Simulation summary

TaNi3AlGa [Pmmm], 2 + 2 superlattice by r²SCAN → mass per unit volume 10.01 g/cm3, mean distance to the closest neighbouring atom 2.491 Å, cell parameter a 2.904 Å, unit-cell parameter b 9.264 Å, c-axis lattice parameter 11.20 Å, Al–neighbour distance averaged over the 8 closest atoms 2.462 Å
WMoBC₂ [Pmm2, No. 25], 2 + 2 superlattice by r²SCAN → mass per unit volume 11.19 g/cm3, mean distance to the closest neighbouring atom 1.880 Å, cell parameter a 2.853 Å, unit-cell parameter b 3.264 Å, c-axis lattice parameter 10.03 Å, W–neighbour distance averaged over the 8 closest atoms 2.307 Å
Co₂MoCrTi₄ [P4/mmm, No. 123], 1 + 1 superlattice by GGA-PBEsol → mass per unit volume 7.023 g/cm3, mean distance to the closest neighbouring atom 2.591 Å, cell parameter a 4.242 Å, c-axis lattice parameter 6.007 Å, Cr–neighbour distance averaged over the 8 closest atoms 2.615 Å, Mo–neighbour distance averaged over the 8 closest atoms 2.615 Å
Ir₂Ti₂ZrHf [Imm2, No. 44], 1 + 1 superlattice by r²SCAN → mass per unit volume 11.97 g/cm3, mean distance to the closest neighbouring atom 2.720 Å, cell parameter a 5.346 Å, unit-cell parameter b 5.490 Å, c-axis lattice parameter 7.090 Å, Zr–neighbour distance averaged over the 16 closest atoms 3.134 Å
CdZr₃ [Pm3̄n, No. 223] by r²SCAN → mass per unit volume 7.246 g/cm3, mean distance to the closest neighbouring atom 2.890 Å, cell parameter a 5.614 Å, Cd–neighbour distance averaged over the 12 closest atoms 3.138 Å
FeMnNi₂ [Pmmm, No. 47], 3 + 3 superlattice by GGA-PBEsol (remark: doubtful) → mass per unit volume 8.709 g/cm3, mean distance to the closest neighbouring atom 2.463 Å, cell parameter a 3.496 Å, unit-cell parameter b 3.545 Å, c-axis lattice parameter 10.53 Å, Fe–neighbour distance averaged over the 12 closest atoms 2.484 Å
Rh₅Ir₅Mn₂ [Pmmm, No. 47], 1 + 1 superlattice by GGA-PBEsol → mass per unit volume 16.28 g/cm3, mean distance to the closest neighbouring atom 2.650 Å, cell parameter a 3.779 Å, unit-cell parameter b 3.787 Å, c-axis lattice parameter 11.30 Å, Rh–neighbour distance averaged over the 12 closest atoms 2.673 Å
A15 vanadium-gallium by GGA-PBEsol → mass per unit volume 7.023 g/cm3, mean distance to the closest neighbouring atom 2.430 Å, cell parameter a 4.721 Å, Ga–neighbour distance averaged over the 12 closest atoms 2.639 Å; vs experimental value: density = 6.64 g/cm³ (x-ray lattice parameters), a = 4.82 Å (powder)
Zn₂YLaAs₂O₂ [P4mm, No. 99], 1 + 1 superlattice by r²SCAN → mass per unit volume 6.183 g/cm3, mean distance to the closest neighbouring atom 2.417 Å, cell parameter a 4.016 Å, c-axis lattice parameter 9.001 Å, La–neighbour distance averaged over the 4 closest atoms 2.375 Å, Y–neighbour distance averaged over the 4 closest atoms 2.256 Å
MnVRh2 [P4/mmm], 1 + 1 superlattice by GGA-PBEsol (remark: not the ground state) → mass per unit volume 9.812 g/cm3, mean distance to the closest neighbouring atom 2.611 Å, cell parameter a 2.727 Å, c-axis lattice parameter 7.093 Å, V–neighbour distance averaged over the 12 closest atoms 2.644 Å, Mn–neighbour distance averaged over the 12 closest atoms 2.667 Å
Pt3Cu2 [R-3m] by r²SCAN → mass per unit volume 16.92 g/cm3, mean distance to the closest neighbouring atom 2.591 Å, cell parameter a 2.716 Å, c-axis lattice parameter 32.82 Å, Pt–neighbour distance averaged over the 12 closest atoms 2.750 Å
SnCu₂ZrHfSiP₂ [Pmm2, No. 25], 1 + 1 superlattice by r²SCAN → mass per unit volume 7.769 g/cm3, mean distance to the closest neighbouring atom 2.553 Å, cell parameter a 3.688 Å, unit-cell parameter b 3.689 Å, c-axis lattice parameter 9.514 Å, Hf–neighbour distance averaged over the 12 closest atoms 2.915 Å